{"compound": "RbICl", "space_group": "Cmcm", "method": "r2SCAN+rVV10", "enthalpy of formation [eV/atom]": -1.51}
{"compound": "Rh1 Sr2 Zn1(11-20) surface", "space_group": "R3m", "system": "4.3 Å slab", "method": "DFT-HSE06", "remark": "doubtful", "N(E) within ~0.2 eV of EF [states/eV per atom]": 0.619}
{"compound": "Ca1 Sc1 Sn6", "space_group": "P4/mmm", "system": "Hf-for-Ca substitution, 1-in-4 replacement", "method": "DFT-PBEsol", "N(E) within ~0.4 eV of EF [states/eV per atom]": 0.514}
{"compound": "antimony selenoiodide", "space_group": "Pnma", "method": "DFT (LDA)", "enthalpy of formation [eV/atom]": -0.49, "measured": "formation enthalpy = -77.31 kJ/mol (powder, 298 K, electromotive force)"}
{"compound": "LiVTiSe4", "space_group": "Cm", "system": "(010) surface, 3.5 Å film", "method": "DFT-PBEsol", "net magnetic moment μ [μB per atom]": 0.29}
{"compound": "Cl1 F6 K1", "space_group": "R-3", "system": "Br-for-Cl substitution, 1-in-4 replacement", "method": "DFT-PBEsol", "remark": "doubtful: two programs disagree under PBEsol", "substitution energy E_sub [eV]": -2.25}
{"compound": "La6 P5 S1", "space_group": "C2/m", "system": "neutral La vacancy (site 2 of 2), 36-atom simulation cell", "method": "SG4", "N(E) within ~0.4 eV of EF [states/eV per atom]": 0.226}
{"compound": "Ag1 Au1 Pt8", "space_group": "P2/m", "method": "DFT-PBEsol", "longitudinal sound velocity vl (polycrystalline) [km s⁻¹]": 4.087, "aggregate shear-wave velocity VS [km s⁻¹]": 1.765, "θD from elastic constants [K]": 239.0}
{"compound": "Al2 Ga1 In3 P6", "space_group": "Pm", "system": "neutral P on the Al site (site 1 of 2), 24-atom simulation cell", "method": "HSEsol", "calculated maximum gap around the Fermi energy [eV]": 0.378, "calculated HOMO-LUMO gap [eV]": 0.215}
{"compound": "Au1 Ca1 Ga1 Mg2", "space_group": "Fmm2", "method": "DFT-r2SCAN", "atomic volume [Å³ per atom]": 22.4}
{"compound": "Cu2 Hg1 S2 Sn1 Te2", "space_group": "Fmm2", "system": "Zn-for-Hg substitution, 1-in-4 replacement", "method": "r2SCAN+SOC", "N(E) within ~0.4 eV of EF [states/eV per atom]": 0.137}
{"compound": "TaNb2Mn3", "space_group": "P4/mmm", "system": "(110) surface, 8.6 Å film", "method": "AM05", "workfunction [eV]": 4.25}
{"compound": "Ca3NiCu", "space_group": "P21/m", "method": "DFT-PBEsol", "enthalpy of formation [eV/atom]": -0.04}
{"compound": "diplatinum silicide", "space_group": "P31m", "system": "Co-for-Pt substitution (4-fold site), 1-in-18 replacement", "method": "optB88-vdW", "remark": "doubtful: it includes the strain energy of another functional's geometry", "substitution energy E_sub [eV]": 0.28}
{"compound": "B1 O3 Sb1 Sr3", "space_group": "P63/mmc", "system": "Ge-for-Sb substitution, 1-in-6 replacement", "method": "DFT-r2SCAN", "total magnetic moment per cell [Bohr magnetons]": 1}
{"compound": "Hf6 Pt3 Re2 W1", "space_group": "Cmmm", "method": "DFT-r2SCAN", "aggregate shear-wave velocity VS [km s⁻¹]": 2.182, "θD from elastic constants [K]": 278.6}
{"compound": "Cu1 La1 Ni1 Si2(100) surface", "space_group": "P4/nmm", "system": "4.1 Å slab", "method": "optPBE-vdW", "remark": "doubtful: it includes the strain energy of another functional's geometry", "surface energy [J/m2]": 1.42}
{"compound": "In4 Pd1 Sr1(100) surface", "space_group": "P21/m", "system": "13.2 Å slab", "method": "DFT-r2SCAN", "workfunction [eV]": 3.47}
{"compound": "Gd1 Hg1(110) surface", "space_group": "Pm-3m", "system": "7.8 Å slab", "method": "DFT-HSE06", "calculated energy gap [eV]": 0.00}
{"compound": "Ba1 Zn2", "space_group": "Imma", "system": "La-for-Ba substitution, 1-in-8 replacement", "method": "MS-B86bl", "remark": "doubtful: it includes the strain energy of another functional's geometry", "substitution energy E_sub [eV]": -0.40}
{"compound": "Ag1 Cu7", "space_group": "Cmmm", "system": "Au-for-Ag substitution, 1-in-4 replacement", "method": "DFT-r2SCAN", "substitution energy E_sub [eV]": -0.54}
{"compound": "Li2 Mg1 O4 Ti1", "space_group": "I-4m2", "method": "DFT-PBEsol", "remark": "without LO-TO splitting", "maximum zone-center phonon frequency (no LO-TO splitting) [cm^-1]": 566}
{"compound": "In1 Y8 Zn2(110) surface", "space_group": "C2/m", "system": "9.6 Å slab", "method": "PET-OMAD-S (machine-learned potential)", "surface energy [J/m2]": 0.96}
{"compound": "CrB-type yttrium monosilicide", "method": "HSEsol", "N(E) within ~0.4 eV of EF [states/eV per atom]": 0.420}
{"compound": "Ge2 Mn1 Sc2", "space_group": "P4/mbm", "system": "Cu-for-Mn substitution, 1-in-6 replacement", "method": "DFT-r2SCAN", "remark": "not the ground state", "substitution energy E_sub [eV]": 0.34}
{"compound": "Y6CoCu5", "space_group": "C2/m", "system": "Ni substituting for Cu (site 2 of 3), 1 in 10", "method": "DFT-r2SCAN", "lattice parameter a [angstrom]": 8.399, "b-axis length [angstrom]": 14.57, "length of lattice vector c [angstrom]": 4.855, "⟨dNN⟩ (dopant site, 8-fold coordination) [angstrom]": 2.940, "lattice volume change on a per-atom basis [%]": -0.691}
{"compound": "Al2 Sc1 Si1", "space_group": "P4/mmm", "system": "Ga-for-Al substitution, 1-in-16 replacement", "method": "DFT-r2SCAN", "lattice parameter a [angstrom]": 3.935, "length of lattice vector c [angstrom]": 4.264, "⟨dNN⟩ (dopant site, 12-fold coordination) [angstrom]": 2.892, "lattice volume change on a per-atom basis [%]": 0.073}
{"compound": "TaVMoC2", "space_group": "R3m", "system": "(11-20) surface, 7.6 Å film", "method": "MACE-MPA-0 (machine-learned potential)", "surface energy [J/m2]": 2.85}
{"compound": "Cu3Al", "space_group": "P63/mmc", "system": "neutral Al-on-Cu antisite, 24-atom cell", "method": "DFT-HSE06", "N(E) within ~0.4 eV of EF [states/eV per atom]": 0.236}
{"compound": "Au2 Pd1 Sn4(010) surface", "space_group": "C2/m", "system": "10.4 Å slab", "method": "vdW-DF3-opt2", "remark": "doubtful: it includes the strain energy of another functional's geometry", "surface energy [J/m2]": 0.94}
{"compound": "Hf1 O1 Zr1", "space_group": "P3m1", "method": "DFT-PBEsol", "lowest ω_opt(Γ) (< 0 if imaginary) [cm^-1]": 100.7}
{"compound": "Al1 Ir4", "system": "thin film exposing the (100) face, approx. thickness: 9 Å, orientation: {310} (parent cubic basis), substitution: Pt for outermost Ir", "method": "DFT-r2SCAN", "workfunction [eV]": 5.03}